First-principles data

W3MoSe8 (P63/mmc) | HSE06@PBE | calculated band-gap energy 1.3 eV
cubic SnInNa2 (F-43m) | DFT (LDA) | calculated band-gap energy 0.0 eV
PbCdS2 (P4/mmm), on the lattice of SnCdS2 | DFT-PBEsol | calculated band-gap energy 0.0 eV
hexagonal AlBaSi (P-6m2), (0001) in-plane biaxial strain of -1% | AM05 | calculated band-gap energy 0.0 eV
CsSnIBr2 (P4/mmm), -2% uniaxial strain along [110] | B3LYP | calculated band-gap energy 1.5 eV; vs expt.: unstrained CsSnIBr2 (phase not stated): optical gap = 1.65 eV (Tauc plot)
trigonal TaSi5C5Sn (P3), -3% [11-20] uniaxial strain | DFT-PBEsol | calculated band-gap energy 0.0 eV
tetragonal MnKF3 (P4/mmm), with the lattice vectors of KFeF3 | DFT (LDA) | calculated band-gap energy 0.7 eV
CaMgZn4As4 (P2/m) | DFT-HSE06 | calculated band-gap energy 0.8 eV
orthorhombic TiPbO3 (Amm2), (001) in-plane biaxial strain of -1% | DFT-PBE | calculated band-gap energy 2.2 eV
brannerite-type V2ZnO6 (C2/m) | mBJ | calculated band-gap energy 2.7 eV; vs expt.: band gap = 2.09 eV (powder, diffuse reflectance)
monoclinic Co2AuLiO4 (C2/m) | DFT-PBEsol | calculated band-gap energy 0.4 eV
trigonal Ge3Si5 (P3m1) | GFN1-xTB (tight binding) | calculated band-gap energy 0.4 eV
monoclinic FeNaO2 (C2/m), (001) in-plane biaxial strain of +2% | AM05 | calculated band-gap energy 0.0 eV
Cd3HgSe2Te2 (Pmm2), -3% biaxial strain in the (001) plane, other dimensions held | DFT-PBE (remark: doubtful: the gap is so narrow that the bands may be crossed or inverted) | calculated band-gap energy 0.0 eV
antifluorite Li2S | HSE06@PBE | calculated band-gap energy 4.3 eV
rhombohedral SnCSi6 (R3m), (0001) in-plane biaxial strain of +1.5% | DFT-PBE | calculated band-gap energy 0.0 eV
HfZrSn2Se8, sheet, +1.2% uniaxial strain in its plane, at right angles to a shortest lattice vector | HSE03 (remark: doubtful: the step to a band edge, which was taken from another method's bands, may not hold here) | calculated band-gap energy 0.0 eV
tetragonal Al4CuRh (I422), -2% [001] uniaxial strain | DFT-PBEsol | calculated band-gap energy 0.0 eV
cubic perovskite GaBiO3 | DFT-PBEsol | calculated band-gap energy 1.3 eV
trigonal Mo4SSe5Te2 (P3m1), P3m1 configuration, 4% heteroatomic pairs | DFT-PBEsol | calculated band-gap energy 0.3 eV
cubic HfV2Si (Fm-3m), +1% [001] uniaxial strain | DFT-PBEsol (remark: doubtful) | calculated band-gap energy 0.0 eV
trigonal Zn2CaP2 (P-3m1), -2% [0001] uniaxial strain | DFT-PBEsol | calculated band-gap energy 0.6 eV
zinc-blende BP (F-43m) | PBE0@PBE | calculated band-gap energy 2.6 eV; vs expt.: band gap = 2.0 eV (300 K)
trigonal In8Cu5Au3 (P-3m1) | PW91 | calculated band-gap energy 0.0 eV